| crystal | symmetry | system | measured | theory | remark | result |
|---|---|---|---|---|---|---|
| Cu<sub>3</sub>Ni | Fm-3m | - | - | PBEsol | without LO-TO splitting | maximum zone-center phonon frequency (no LO-TO splitting) 262 cm-1 |
| MoWGe4 | Cmmm | at 9 GPa | - | PBEsol | - | DOS within ~0.2 eV of E<sub>F</sub> 0.231 states/eV per atom |
| rock-salt ScN | Fm-3m | +3% biaxial strain in the (110) plane | unstrained ScN (Fm-3m): volume 11.46 Å³/atom (diffraction) | OFR2 | - | atomic volume 11.8 Å³ per atom |
| Ga<sub>2</sub>AlP<sub>2</sub>As | Imm2 | - | - | LMBJ | doubtful | electron band mass 0.42 m_0 |
| Ge<sub>2</sub>NiH<sub>6</sub> | P-3m1 | - | - | rVV10 | - | crystal density 3.840 g cm⁻³; nearest-neighbor distance averaged over all atoms 1.693 Å; cell length a 5.271 Å; unit cell dimension c 3.774 Å; average distance from the H site to its 2 nearest neighbors 1.773 Å |
| Nb3CoAl3Ge2 | P-62m | - | - | WC | - | atomic volume 15.1 Å³ per atom |
| BaZn2AgGa | I4mm | - | - | PET-OMAD-S (machine-learned potential) | - | Voigt–Reuss–Hill shear modulus 15.48 GPa; Hill Young's modulus E<sub>H</sub> 42.21 GPa; elastic stiffness c11 86.10 GPa; elastic stiffness c12 20.70 GPa; elastic stiffness c13 45.47 GPa; elastic stiffness c33 70.09 GPa |
| ilmenite NiTiO<sub>3</sub> | R-3 | - | ordered moment 2.25 μB (powder, for Ni, neutron diffraction) | AM05+U | not the ground state | max. atomic spin moment m<sub>s</sub> 1.780 μB |
| Mg<sub>4</sub>ZrSnO<sub>8</sub> | P2/m | - | - | SOGGA | - | one-third of the trace of the high-frequency dielectric tensor 3.727; direction-averaged n(0) 1.931 |
| 3R-LaCuO<sub>2</sub> | - | under biaxial strain of +2.4% in the (0001) plane, other dimensions fixed | - | PBEsol+U | - | calculated minimum direct band gap 3.057 eV |
| TaV<sub>3</sub>CN<sub>3</sub> | P4mm | - | - | PBEsol+DMFT | - | largest long-lived d-shell local moment in the paramagnetic state 1.435 μB; maximum instantaneous local moment of a d shell 2.189 μB; quasiparticle mass renormalization 2.247 |
| PbSnTeSe | P21/m | +2.4% shear strain between [100] and [010] | - | HSE06 | - | calculated minimum direct band gap 0.522 eV |
| BaW<sub>2</sub>O<sub>6</sub> | C2/m | - | - | HSE06 | without LO-TO splitting | maximum zone-center phonon frequency (no LO-TO splitting) 788 cm-1 |
| SrPbSe<sub>2</sub> | P4/mmm | - | - | rSCAN | - | electron band mass 0.16 m_0 |
| Cd<sub>5</sub>NiO<sub>6</sub> | C2/m | - | - | HISS | - | calculated E<sub>g</sub> 2.12 eV |
| Ga<sub>2</sub>Se<sub>2</sub>Te | R-3m | under biaxial strain of +1% in the (0001) plane, other dimensions fixed | - | LDA | without LO-TO splitting | maximum zone-center phonon frequency (no LO-TO splitting) 225 cm-1 |
| Sr<sub>2</sub>InSi | Amm2 | - | - | PET-OMAD-S (machine-learned potential) | - | atomic volume 30.8 Å³ per atom |
| VFeCoSi | F-43m | - | - | BLYP | - | DOS within ~0.2 eV of E<sub>F</sub> 0.534 states/eV per atom; mean Fermi speed 1.990 10⁵ m/s; spin polarization around the Fermi energy 85.60 %; max. atomic spin moment m<sub>s</sub> 0.954 μB |
| S4 V1 W1 | Amm2 | on the lattice of NbWS4 | - | r²SCAN+SOC | - | net magnetic moment μ 0.16 Bohr magnetons per atom |
| Ba<sub>3</sub>MoO<sub>6</sub> | C2/m | under biaxial strain of +2% in the (010) plane, other dimensions fixed | - | PET-MAD-S 1.6 (machine-learned potential) | - | energy difference ΔE with respect to the unstrained lattice 9.319 meV/atom; direction-averaged in-plane stress σ<sub>ip</sub> (positive for tension) 4.162 GPa |
| YNaSTe | R3m | - | - | r²SCAN | - | atomic volume 27.8 Å³ per atom |
| Rb<sub>2</sub>PdBr<sub>4</sub> | I4/mmm | - | - | PBEsol | - | lowest zone-center optical phonon frequency (negative if imaginary) 29.77 cm-1; one-third of the trace of the high-frequency dielectric tensor 3.086; direction-averaged n(0) 1.757 |
| AcInSe<sub>2</sub> | R-3m | - | - | PET-OMat-S (machine-learned potential) | - | elastic stiffness c44 17.18 GPa; Poisson's ratio (Voigt–Reuss–Hill average) 0.283; longitudinal sound velocity v<sub>l</sub> (polycrystalline) 2.969 km/s; v<sub>t</sub> (polycrystal) 1.632 km/s; elastic-constant Debye temperature T<sub>D</sub> 166.3 K |
| anti-rutile Ti<sub>2</sub>N | - | - | - | WC | - | DOS within ~0.2 eV of E<sub>F</sub> 0.482 states/eV per atom |
| LaAu<sub>2</sub>Zn<sub>3</sub> | P6/mmm | - | - | r²SCAN+SOC | - | E<sub>f</sub> -0.55 eV/atom |
| Li<sub>3</sub>Ag<sub>2</sub>HgAt<sub>6</sub> | P31m | - | - | HSE06 | - | E<sub>f</sub> -0.92 eV/atom |
| PbZrO<sub>3</sub> | P2<sub>1</sub>/m | at 4 GPa | PbZrO3 (Pbam) at ambient pressure: density 8.3 g/cm³ | r²SCAN | - | cell length a 5.559 Å; unit-cell parameter b 3.442 Å; unit cell dimension c 7.090 Å; crystal density 8.530 g cm⁻³; nearest-neighbor distance averaged over all atoms 2.123 Å; shortest Zr–neighbor distance in the first coordination shell 2.063 Å |
| BaAu2Zn2 | I4/mmm | - | - | PBEsol | - | lowest zone-center optical phonon frequency (negative if imaginary) 51.44 cm-1 |
| Ca<sub>2</sub>Pt<sub>2</sub>CoNiP<sub>4</sub> | C222 | - | - | PBEsol | - | DOS within ~0.2 eV of E<sub>F</sub> 0.525 states/eV per atom; spin polarization around the Fermi energy -18.65 %; Voigt–Reuss–Hill shear modulus 58.07 GPa; Hill Young's modulus E<sub>H</sub> 151.9 GPa; max. atomic spin moment m<sub>s</sub> 0.914 μB; Poisson's ratio (Voigt–Reuss–Hill average) 0.308 |
| BaPdO3 | P63mc | - | - | PBEsol+DMFT | - | largest long-lived d-shell local moment in the paramagnetic state 0.027 μB; maximum instantaneous local moment of a d shell 1.109 μB |
| Ag2Zn4AlSi | P-6m2 | - | - | LDA | doubtful: it includes the strain energy of another functional's geometry | E<sub>f</sub> 0.17 eV/atom |
| chalcopyrite CuGaTe<sub>2</sub> | I-42d | - | band gap 1.23 eV (chalcopyrite) | r²SCAN0 | - | calculated E<sub>g</sub> 2.32 eV |